{"formula": "Cd4Al6O12S", "sg": "I-43m", "case": "-3% uniaxial strain along [111]", "xc": "PBE", "remark": "doubtful: the result may have an error that comes from the set-up or the analysis", "harmonic average of the effective mass of holes over crystal directions [m_0]": 5.958}
{"formula": "GaAl2N2P", "sg": "P21, no. 4", "case": "+1% uniaxial strain parallel to [100]", "xc": "PET-OMAD-S (machine-learned potential)", "ΔE vs. the undeformed cell [meV atom⁻¹]": 0.871, "σ (uniaxial, tension positive) [GPa]": 2.077}
{"formula": "BaSi2", "sg": "P6/mmm", "case": "at 2 GPa", "xc": "r2SCAN+D3(BJ)", "remark": "without LO-TO splitting", "highest Γ-point phonon frequency [cm^-1]": 456, "measured": "BaSi2 (orthorhombic, Pnma): highest zone-centre phonon 486 cm⁻¹ (film, Raman microscopy)"}
{"formula": "Mg3BiPAs2", "sg": "P-6m2, no. 187", "case": "P = 0.5 GPa", "xc": "HSE06", "calculated bandgap energy [eV]": 0.00}
{"formula": "TaNbRu5Pt", "sg": "Pmm2", "case": "-3% biaxial strain in the (001) plane, other dimensions held", "xc": "MACE-MPA-0 (machine-learned potential)", "ΔE vs. the undeformed cell [meV atom⁻¹]": 57.58, "avg. in-plane stress (+ = tension) [GPa]": -22.07}
{"formula": "Cu2In3", "sg": "C2/m", "case": "at 5 GPa", "xc": "LDA", "near-Fermi-level density of states (DOS, window half-width ≈ 0.2 eV) [states/eV per atom]": 0.336}
{"formula": "V2TaNbO8", "sg": "Pm", "case": "spins alternating (010) planes", "xc": "LDA", "magnetic moment [μ_B/atom]": 0.01}
{"formula": "SnSi5C6", "sg": "C2", "xc": "GW (G0W0@PBE)", "calculated min. direct gap [eV]": 2.263}
{"formula": "HfMo3N4", "sg": "Cmmm, no. 65", "xc": "vdW-DF-C09", "formation enthalpy [eV/atom]": -0.95}
{"formula": "VSi5C6", "sg": "P-4m2", "case": "at 2.5 GPa", "xc": "PBE", "average volume per atom [Å³/atom]": 10.6}
{"formula": "TiGeO4", "sg": "P-4m2, no. 115", "case": "P = 8 GPa", "xc": "SevenNet-0 (machine-learned potential)", "average volume per atom [Å³/atom]": 9.7}
{"formula": "ordered Hf0.5Zr0.25Ti0.25S2", "sg": "P-42m, no. 111", "case": "P = 10 GPa", "xc": "mBJ", "remark": "doubtful", "conduction-band effective mass [m_0]": 0.80}
{"formula": "ordered Cd0.2Hg0.8S", "sg": "I-4m2, no. 119", "xc": "rev-vdW-DF2", "remark": "without LO-TO splitting", "highest Γ-point phonon frequency [cm^-1]": 264}
{"formula": "ordered Al0.5Ga0.5N", "sg": "P3m1, no. 156", "case": "-1% uniaxial strain parallel to [1-100]", "xc": "SevenNet-0 (machine-learned potential)", "average volume per atom [Å³/atom]": 11.1}
{"formula": "Zn5Ge3O8", "sg": "Cm, no. 8", "xc": "LDA", "average volume per atom [Å³/atom]": 12.1}
{"formula": "ordered MoSSe0.75Te0.25", "sg": "P3m1, no. 156", "case": "(0001) biaxial strain, ε = +2.25%", "xc": "GFN1-xTB (tight binding)", "remark": "doubtful: it relaxed to a cell whose proportions differ from the given one's by over 8%", "ΔE vs. the undeformed cell [meV atom⁻¹]": 9.200, "avg. in-plane stress (+ = tension) [GPa]": 3.312}
{"formula": "Ti4CN3", "sg": "Pmmm, no. 47", "case": "(001) biaxial strain, ε = +4.5%", "xc": "PBEsol", "near-Fermi-level density of states (DOS, window half-width ≈ 0.2 eV) [states/eV per atom]": 0.387, "ΔE vs. the undeformed cell [meV atom⁻¹]": 65.33, "avg. in-plane stress (+ = tension) [GPa]": 23.68}
{"formula": "tungsten disulfide (WS2)", "case": "2D slab", "xc": "PET-OMat-S (machine-learned potential)", "remark": "without LO-TO splitting", "highest Γ-point phonon frequency [cm^-1]": 426}
{"formula": "CaAgVF6", "sg": "P-31c, no. 163", "xc": "PBE+U", "average volume per atom [Å³/atom]": 15.0}
{"formula": "FeRhPtAl", "sg": "Pmmm, no. 47", "case": "P = 3 GPa", "xc": "optB88-vdW", "average volume per atom [Å³/atom]": 14.0}
{"formula": "InGaNAs", "sg": "Pm, no. 6", "xc": "MACE-MPA-0 (machine-learned potential)", "ΘD (elastic) [K]": 271.0}
{"formula": "ordered Ge0.25Sn0.75", "sg": "P2/m, no. 10", "xc": "LDA", "bulk modulus [GPa]": 49}
{"formula": "MgInAlO4", "sg": "Imma, no. 74", "xc": "BLYP", "harmonic average of the effective mass of holes over crystal directions [m_0]": 1.526}
{"formula": "TlInP2", "sg": "R3m, no. 160", "xc": "PBE+D4", "minimum optical phonon frequency ω_min at the Γ point (imaginary modes negative) [cm^-1]": 40.67}